First-principles data

Task: estimate the r2SCAN+D3(BJ) result for NbMo3S2Se6 (Cm).
Answer: cell parameter a 26.07 Å, b-axis length 3.313 Å and unit-cell parameter c 5.734 Å

Task: estimate the r2SCAN+rVV10 result for H2CoO2 (P-3m1).
Answer: cell parameter a 3.120 Å, unit-cell parameter c 4.512 Å, calculated density 4.058 g/cm^3, avg. NN distance rNN 1.192 Å and average layer-to-layer distance 4.511 Å
When it is measured, a = 3.173, c = 4.64 Å (powder, X-ray diffraction) and the density is 3.81 g/cm³ (β, C6 type).

Q: What does PBEsol give for SnPSe3 (Pc)?
A: The cell parameter a is 6.811 Å, the b-axis length is 7.659 Å and the unit-cell parameter c is 11.52 Å.
In the lab, it shows a = 6.814, b = 7.717, c = 11.694 Å (single crystal, 173 K, single-crystal X-ray diffraction, on the paper's own axes).

Q: What does r2SCAN give for O substituting for N in RhCo3N (Pm-3m) (1 in 8)?
A: The cell parameter a is 3.765 Å, the doped-site bond distance d_avg, averaged over the 6 nearest neighbours is 1.929 Å and the ΔV_atom/V_atom is 0.213 %.

Q: What does PBEsol give for the Cl_Se defect in FeTeSe (P2/m) (1-in-8 replacement)?
A: The cell parameter a is 5.050 Å, the b-axis length is 3.687 Å, the unit-cell parameter c is 5.946 Å, the doped-site bond distance d_avg, averaged over the 3 nearest neighbours is 2.408 Å and the ΔV_atom/V_atom is 0.553 %.

Q: What does r2SCAN give for InSn3Se4 (P4/mmm)?
A: The cell parameter a is 4.223 Å and the unit-cell parameter c is 12.03 Å.

Q: What does r2SCAN give for Pt6Pd2Cu (P-6m2)?
A: The cell parameter a is 2.718 Å and the unit-cell parameter c is 21.13 Å.

Task: estimate the PBEsol result for the Fe_Mn defect in MgMnPt2 (P4/mmm) (1-in-8 replacement) (remark: not the ground state).
Answer: cell parameter a 4.093 Å, unit-cell parameter c 3.524 Å, doped-site bond distance d_avg, averaged over the 12 nearest neighbours 2.751 Å and ΔV_atom/V_atom -0.304 %

Task: estimate the r2SCAN result for PdF3 (P321).
Answer: cell parameter a 5.495 Å and unit-cell parameter c 7.033 Å
Experiment gives it a = 5.05, c = 7.08 Å (diffraction).

Q: What does r2SCAN+D3(BJ) give for the P_S defect (next to 1 Pt and 2 Sn) in Sn2PtS6 (C2/m) (1-in-18 replacement)?
A: The cell parameter a is 12.82 Å, the b-axis length is 3.647 Å, the unit-cell parameter c is 8.301 Å, the doped-site bond distance d_avg, averaged over the 3 nearest neighbours is 2.490 Å and the ΔV_atom/V_atom is -2.150 %.

Task: estimate the r2SCAN result for the Cu_Pd defect (next to 4 Ag and 8 Pd) in Pd4Ag (C2/m) (1-in-28 replacement).
Answer: cell parameter a 4.825 Å, b-axis length 13.93 Å, unit-cell parameter c 2.775 Å, doped-site bond distance d_avg, averaged over the 12 nearest neighbours 2.757 Å and ΔV_atom/V_atom -0.559 %

Task: estimate the r2SCAN+D3(BJ) result for Hf2ZrNbS8 (P3m1).
Answer: cell parameter a 3.579 Å and unit-cell parameter c 23.45 Å

Task: estimate the r2SCAN result for the Zr_Cd defect in rock-salt CdSe (1-in-27 replacement).
Answer: cell parameter a 5.696 Å, doped-site bond distance d_avg, averaged over the 6 nearest neighbours 2.733 Å and ΔV_atom/V_atom 0.547 %

Task: estimate the r2SCAN result for the Lu_Ta defect in Ta2Si (I4/mcm) (1-in-16 replacement).
Answer: cell parameter a 6.198 Å, unit-cell parameter c 5.076 Å, doped-site bond distance d_avg, averaged over the 15 nearest neighbours 3.053 Å and ΔV_atom/V_atom 1.485 %

Task: estimate the r2SCAN result for α-PbCl2-type MnF2 (remark: not the ground state).
Answer: cell parameter a 5.550 Å, b-axis length 3.464 Å and unit-cell parameter c 6.709 Å

Task: estimate the r2SCAN result for the Cu_Fe defect (site 3 of 4) in Mg3NbFe8 (Cm) (1-in-24 replacement).
Answer: cell parameter a 8.549 Å, b-axis length 4.914 Å, unit-cell parameter c 8.512 Å, doped-site bond distance d_avg, averaged over the 6 nearest neighbours 2.491 Å and ΔV_atom/V_atom 0.333 %

Q: What does PBEsol give for VMoO5 (P4/n)?
A: The cell parameter a is 6.576 Å.
In experiments on it, a = 6.608 Å.

Task: estimate the r2SCAN result for Y4ZrSi3 (P-31m).
Answer: cell parameter a 8.343 Å and unit-cell parameter c 6.226 Å

Q: What does r2SCAN give for Lu substituting for Y in Y2IrPdC (P4/mmm) (1 in 12)?
A: The cell parameter a is 4.967 Å, the unit-cell parameter c is 3.807 Å, the doped-site bond distance d_avg, averaged over the 2 nearest neighbours is 2.446 Å and the ΔV_atom/V_atom is -0.518 %.

Task: estimate the r2SCAN result for the Ta_Ti defect in Ti2Rh5Si (Pbam) (doped with 25% tantalum).
Answer: cell parameter a 5.384 Å, b-axis length 10.48 Å, unit-cell parameter c 3.930 Å, doped-site bond distance d_avg, averaged over the 12 nearest neighbours 2.731 Å and ΔV_atom/V_atom 1.254 %

Q: What does r2SCAN give for Y3Pd2Sn3 (P-62m)?
A: The cell parameter a is 7.599 Å, the unit-cell parameter c is 3.770 Å, the calculated density is 7.360 g/cm^3, the avg. NN distance rNN is 2.922 Å and the separation of the closest pair of atoms is 2.878 Å.

Task: estimate the PBEsol result for cubic perovskite CsEuF3.
Answer: cell parameter a 4.743 Å
Measurements on CsEuF3 (Pm-3m) find a = 4.78 Å.

Q: What does r2SCAN give for ordered Ge0.625Si0.375 (P-4m2)?
A: The cell parameter a is 3.945 Å and the unit-cell parameter c is 11.15 Å.

Q: What does r2SCAN give for the Fe_Ni defect (site 3 of 3) in Ca2IrNi4Sb3 (C222) (1-in-12 replacement)?
A: The cell parameter a is 5.992 Å, the b-axis length is 5.966 Å, the unit-cell parameter c is 10.40 Å, the doped-site bond distance d_avg, averaged over the 5 nearest neighbours is 2.509 Å and the ΔV_atom/V_atom is 1.012 %.